r2SCAN meta-GGA gives BiPd5RhGd (P4/mmm) a largest atomic moment of 7.01 μB, a magnetisation of 0.00 T, a size of the spin polarisation at Fermi level of 0.0 % and a lead of parallel spins over the best other order of -1 meV per magnetic atom. r2SCAN+U predicts that Fe2GeO5 (C2/c) has a largest atomic moment of 3.86 μB, a magnetisation of 0.00 T and a lead of parallel spins over the best other order of -140 meV per magnetic atom. r2SCAN+rVV10 gives MoUO4 (P2/c) a largest atomic moment of 1.49 μB, a magnetisation of 0.60 T and a lead of parallel spins over the best other order of 39 meV per magnetic atom. r2SCAN+rVV10 predicts that RuK2F6 (C2/m) has a largest atomic moment of 1.15 μB, a magnetisation of 0.00 T and a lead of parallel spins over the best other order of -1 meV per magnetic atom. DFT (PBE) predicts that MnNaP (P4/nmm) has a largest atomic moment of 3.07 μB, a magnetisation of 0.00 T and a lead of parallel spins over the best other order of -142 meV per magnetic atom. As measured, it has an ordered moment of 3.63 μB (powder, for Mn, 15 K, neutron diffraction). r2SCAN meta-GGA gives Mo3Fe2N6 (Cm) a largest atomic moment of 3.57 μB, a magnetisation of 0.00 T and a lead of parallel spins over the best other order of -90 meV per magnetic atom. r2SCAN+U+rVV10 predicts that CrMnBr4 (P21212) has a largest atomic moment of 4.51 μB, a magnetisation of 0.00 T and a lead of parallel spins over the best other order of -14 meV per magnetic atom. r2SCAN meta-GGA gives Ag3F8 (P-1) a largest atomic moment of 0.53 μB, a magnetisation of 0.00 T and a lead of parallel spins over the best other order of -7 meV per magnetic atom.